First-principles data

orthorhombic ScSbTe (Pnma), gap: HSE06, wavelength: 589, thickness: 500
functional: r2SCAN with independent particles and HSE06's gap
spread in the absorption edge across light polarizations: 0.11 eV
α(589 nm): 44.52 per μm
maximum theoretical power conversion efficiency (PCE) of a solar absorber layer 500 nm thick: 1.3 %
independent-particle electronic dielectric constant: 25.31

monoclinic As2Se2S (C2/m)
functional: r2SCAN with independent particles and HSE06's gap
spread in the absorption edge across light polarizations: 0.34 eV
independent-particle electronic dielectric constant: 17.59
maximum theoretical power conversion efficiency (PCE) of a solar absorber layer 500 nm thick: 29.4 %
α(589 nm): 33.60 per μm

chalcopyrite CuGaTe2 (I-42d)
functional: r2SCAN+rVV10 with independent particles and HSE06's gap
spread in the absorption edge across light polarizations: 0.03 eV
independent-particle electronic dielectric constant: 10.15
maximum theoretical power conversion efficiency (PCE) of a solar absorber layer 500 nm thick: 30.7 %
α(589 nm): 7.44 per μm
experiment: electronic permittivity = 8 (298 K, from refractive index squared)

trigonal ordered CdTe0.5S0.5 (P3m1)
functional: r2SCAN with independent particles and HSE06's gap
spread in the absorption edge across light polarizations: 0.74 eV
independent-particle electronic dielectric constant: 6.35
maximum theoretical power conversion efficiency (PCE) of a solar absorber layer 500 nm thick: 23.4 %
α(589 nm): 2.88 per μm

orthorhombic AgIrF7 (Pnma), gap: own, wavelength: 589, thickness: 500
functional: r2SCAN with independent particles and r2SCAN0's gap
spread in the absorption edge across light polarizations: 0.06 eV
α(589 nm): 0.00 per μm
maximum theoretical power conversion efficiency (PCE) of a solar absorber layer 500 nm thick: 3.2 %
independent-particle electronic dielectric constant: 3.67
Abbe's number: 6.0

tetragonal Sr3Cr2O7 (I4/mmm)
functional: r2SCAN+U with independent particles and r2SCAN+U's gap
spread in the absorption edge across light polarizations: 0.06 eV
independent-particle electronic dielectric constant: 7.11
α(589 nm): 16.31 per μm

rutile SnO2 (P42/mnm), gap: G0W0, wavelength: 193, thickness: 500
functional: r2SCAN with independent particles and G0W0's gap
spread in the absorption edge across light polarizations: 0.65 eV
α(193 nm): 19.47 per μm
maximum theoretical power conversion efficiency (PCE) of a solar absorber layer 500 nm thick: 0.0 %
independent-particle electronic dielectric constant: 3.63
Abbe's number: 38.0
experiment: electronic permittivity = 4.05 (average over crystal directions)

BaAg2GeS4 (I-42m)
functional: r2SCAN with independent particles and HSE06's gap
spread in the absorption edge across light polarizations: 0.24 eV
independent-particle electronic dielectric constant: 5.73
maximum theoretical power conversion efficiency (PCE) of a solar absorber layer 30 nm thick: 0.8 %
α(589 nm): 0.00 per μm

AlSb (F-43m)
functional: r2SCAN with independent particles and HSE06's gap
spread in the absorption edge across light polarizations: 0.00 eV
independent-particle electronic dielectric constant: 9.97
maximum theoretical power conversion efficiency (PCE) of a solar absorber layer 500 nm thick: 11.8 %
α(589 nm): 0.00 per μm
experiment: electronic permittivity = 10.24